Calculated properties

PET-OMAD-S (machine-learned potential) gives BiY2As (space group P4/mmm) an atomic volume of 27.1 A^3/atom.
r²SCAN gives CaF2 (space group Fm-3m) (+1.5% uniaxial strain along [001]) an atomic volume of 13.4 A^3/atom. In the lab, unstrained CaF2 (Fm-3m) shows a volume of 13.59 Å³/atom (298 K, diffraction).
MS2 gives 3C-carborundum (space group F-43m) (-2.4% [110] uniaxial strain) an atomic volume of 10.1 A^3/atom. Experiment gives unstrained SiC (F-43m) a volume of 10.35 Å³/atom (diffraction).
r²SCAN gives AlB2-type vanadium diboride an atomic volume of 7.8 A^3/atom. In the lab, it shows a volume of 7.93 Å³/atom (295 K, diffraction).
r²SCAN predicts that vacancy-ordered double perovskite cesium hexabromostannate(IV) has an atomic volume of 36.8 A^3/atom.
r²SCAN predicts that boron nitride (space group F-43m) (-3% [110] uniaxial strain) has an atomic volume of 5.8 A^3/atom. Experiment gives unstrained BN (F-43m) a volume of 5.91 Å³/atom (diffraction).
GGA-PBE gives yttrium vanadate (space group I41/amd) an atomic volume of 13.6 A^3/atom. In experiments on it, the volume is 13.28 Å³/atom (diffraction).
GGA-PBEsol predicts that In3P2As (space group I-4m2) has an atomic volume of 26.3 A^3/atom.
GGA-PBEsol predicts that TiWN (space group Pmn21) has an atomic volume of 11.8 A^3/atom.
PET-MAD-S 1.6 (machine-learned potential) predicts that AlNaGe (space group P4/nmm) has an atomic volume of 20.9 A^3/atom. When AlNaGe (P4/nmm) is measured, the volume is 21.46 Å³/atom (diffraction).
PET-MAD-S 1.6 (machine-learned potential) predicts that ordered ZnS0.5Te0.5 (space group R3m) (-1.5% [0001] uniaxial strain) has an atomic volume of 23.8 A^3/atom.
LDA gives KSn (space group Cmcm) an atomic volume of 37.7 A^3/atom. In the lab, KSn (I41/acd) shows a volume of 37.93 Å³/atom (295 K, diffraction).
r²SCAN gives B2 PdCu (space group Pm-3m) (at 20 GPa) an atomic volume of 12.1 A^3/atom. In the lab, PdCu (Pm-3m) at ambient pressure shows a volume of 13.34 Å³/atom (diffraction).
revPBE predicts that WNbCN (space group P3m1) has an atomic volume of 10.9 A^3/atom.
GGA-PBEsol predicts that diamond cubic Si (space group Fd-3m) (at 6 GPa) has an atomic volume of 18.9 A^3/atom. As measured, Si (Fd-3m) at ambient pressure has a volume of 20.02 Å³/atom (diffraction).
GGA-PBEsol gives lithium metaphosphate (space group R-3c) an atomic volume of 10.6 A^3/atom. Experiment gives LiPO3 (P21/c) a volume of 11.91 Å³/atom (diffraction).
GFN1-xTB (tight binding) predicts that zincblende aluminum monophosphide has an atomic volume of 21.5 A^3/atom.
PW91 gives α-germanium(II) telluride (+1% (0001) biaxial strain) an atomic volume of 28.3 A^3/atom. Experiment gives unstrained GeTe (Fm-3m) a volume of 27.27 Å³/atom (diffraction).
r²SCAN predicts that D022 VAl3 (space group I4/mmm) (+3% uniaxial strain along [110]) has an atomic volume of 14.8 A^3/atom.
r²SCAN gives TiAlCN (space group R3m) an atomic volume of 9.4 A^3/atom.
GGA-PBEsol gives B2PN (space group Pmc21) an atomic volume of 8.6 A^3/atom.
GFN1-xTB (tight binding) predicts that platinum (space group Fm-3m) (under 5 GPa) has an atomic volume of 16.9 A^3/atom. Measurements on Pt (Fm-3m) at ambient pressure find a volume of 15.08 Å³/atom (diffraction).
GGA-PBEsol predicts that iron pyrite (ferrous disulfide) has an atomic volume of 12.6 A^3/atom. In the lab, it shows a volume of 13.25 Å³/atom (295 K, diffraction).
PBEsol+D3(BJ)+SOC gives rocksalt calcium monotelluride an atomic volume of 29.8 A^3/atom. Experimentally, it has a volume of 31.93 Å³/atom (diffraction).